crystal	symmetry	theory	remark	computed bandgap [eV]	observed
CrSi<sub>2</sub>O<sub>5</sub>	C2/m	r2SCAN+U	-	2.8	-
Al<sub>3</sub>Zn<sub>5</sub>Cu<sub>2</sub>Ni<sub>8</sub>Ta<sub>2</sub>	P4/mmm	r2SCAN	-	0.0	-
InMgN	I-4m2	r2SCAN	-	0.0	-
CaBiFeO4	Pca21	r2SCAN+U	-	2.4	-
Be<sub>3</sub>SiB<sub>2</sub>	P3<sub>1</sub>	HSE06	-	0.8	-
Ba<sub>2</sub>TeF<sub>2</sub>	I4/mmm	HSE06	-	3.2	-
Ta3Ni2Ga	P2/m	r2SCAN	-	0.0	-
VInNdN<sub>3</sub>	P4/nmm	r2SCAN	4f levels left out	0.0	-
Cs<sub>2</sub>HgTe<sub>2</sub>O<sub>6</sub>	C2/m	HSE06	-	4.2	-
Cs2ZnSb2Te5	Pnma	HSEsol	-	1.2	-
rhombohedral germanium(II) telluride	-	r2SCAN+rVV10	-	0.5	optical gap = 0.8 eV (crystalline, approximate absorption edge, probably Burstein-shifted above the true gap)
Fe<sub>2</sub>Mo<sub>3</sub>	P4/m	r2SCAN	-	0.0	-
tellurium(VI) oxide (TeO<sub>3</sub>)	Fd-3m	DD-r2SCANH with spin-orbit coupling	-	3.7	TeO3 (R-3c): band gap = 3.1 eV (reanalysis of a published diffuse reflectance spectrum)
BaGeO<sub>6</sub>S	P2<sub>1</sub>	r2SCAN	-	3.8	-
ReNaSiO<sub>6</sub>	P-1	r2SCAN	-	4.2	-
K<sub>3</sub>OsTa<sub>2</sub>O<sub>12</sub>B<sub>2</sub>	Ima2	HSE06	-	2.3	-